[PET-OMat-S (machine-learned potential)] L12 LaPd3 in Pm-3m: Voigt–Reuss–Hill shear modulus = 45.07 GPa, isotropic Young's modulus in the Voigt–Reuss–Hill (VRH) scheme = 118.6 GPa, elastic constant C11 = 161.4 GPa, elastic constant C12 = 79.84 GPa, elastic constant C44 = 48.16 GPa
[DFT-PBE] tungsten molybdenum telluride WMoTe4, 2D form, +3% uniaxial strain along the shortest lattice vector (remark: doubtful: the k-points may have missed a band edge, or a crossing of bands): theoretical direct band gap = 0.968 eV
[rVV10] SnCl4 in P2/c (remark: doubtful): hole eff. mass (directional harmonic avg.) = 1.479 m₀
[DFT (r2SCAN)] WN in P63mc: density of states within about 0.2 eV of the Fermi energy = 0.657 states/eV per atom
[PBE+D2] rhombohedral AlGaPSb in R3m (remark: doubtful): average electron effective mass = 0.30 m₀
[DFT-PBEsol] TaW3 in Fm-3m: formation energy per atom = -0.09 eV atom⁻¹
[DFT (r2SCAN)] Pu2C3-type La2C3: V/N = 17.2 Å³ per atom; vs experiment: volume = 17.14 Å³/atom (diffraction)
[DFT-PBEsol] W3Cr5 in Cmm2: V/N = 13.1 Å³ per atom
[PET-OMat-S (machine-learned potential)] tetragonal GeScSbSe4 in I-4m2, +2.4% [001] uniaxial strain, lateral dimensions fixed: elastic strain energy = 4.772 meV atom⁻¹, applied uniaxial stress (σ > 0 for tension) = 2.378 GPa
[PBE+U] Na3Fe2O4 in Cmcm: a = 5.806 Å, unit-cell edge length b = 8.211 Å, unit-cell edge length c = 10.91 Å
[DFT-PBE] tetragonal zirconium titanium oxide ZrTiO4 in I-4m2, (001) biaxial strain, ε = -0.8%: V/N = 13.1 Å³ per atom
[HSE06@PBE] rhombohedral potassium lithium tantalum oxide KLiTa2O6 in R3, at a pressure of 6 GPa: theoretical direct band gap = 4.850 eV